Computed values

* InBi (indium bismuthide) (space group #129), tin replacing bismuth (Sn$_{\mathrm{Bi}}$), dopant: Sn, 25%: GGA-PBEsol density of electronic states g(E) within roughly 0.4 eV on either side of the Fermi level 0.446 states/eV per atom
* C1 Ca4 I2 Te1 (space group #12), (010)-oriented surface, 8.3-Å-thick slab: GGA-PBEsol calculated minimum direct band gap 1.203 eV
* CrBO$_{3}$ (chromium borate) (space group #167), cobalt replacing chromium (Co$_{\mathrm{Cr}}$), 1 of 8 replaced: GGA-PBEsol net spin magnetisation per cell 21 μ_B, maximum spin magnetic moment on a single atom 2.406 μ_B
* C1 Ir4 (space group #221): DFT-LDA formation energy per atom 0.7 eV atom⁻¹
* ordered CuI$_{0.75}$Br$_{0.25}$ (space group #215): PBEsol+U (remark: doubtful: it includes the strain energy of another functional's geometry) ΔH$_{mix}$ relative to CuI (F$\bar{4}$3m) and CuBr (F$\bar{4}$3m) 6.892 meV atom⁻¹
* Zr3N4 (space group I-43d), neutral Zr vacancy, 28-atom cell: r²SCAN (remark: doubtful) maximum spin magnetic moment on a single atom 0.459 μ_B
* ferroelectric LiTaO3 (space group R3c), (11-20) surface, 7.7 Å film: GGA-PBEsol mean NN distance 1.895 Å, vertical distance between the film's topmost and bottommost nuclei 7.636 Å
* Cd2 Te3 Zn1 (space group #36): MACE-MPA-0 (machine-learned potential) lowest optical phonon frequency at Γ (imaginary shown as negative) 27.09 cm^-1
* Co8 Nb3 (space group #12): GGA-PBE net spin moment 0.5 μB per atom
* orthorhombic molybdenum(VI) oxide, free-standing 2D crystal, 2 layers thick: optB88-vdW calculated minimum direct band gap 2.576 eV [measured: MoO3 (orthorhombic alpha-MoO3, Pnma): smallest direct gap 3.2 eV (nanostructure, diffuse reflectance spectroscopy)]
* Nb1 Se2 Te2 W1 (space group #187): rev-vdW-DF2 lattice parameter a 3.494 Å, lattice parameter c 13.32 Å
* RuRhCoAl3 (space group Amm2), (010) surface, 6.2 Å film: GGA-PBEsol mean NN distance 2.494 Å, vertical distance between the film's topmost and bottommost nuclei 4.267 Å, shortest nearest-neighbor distance 2.441 Å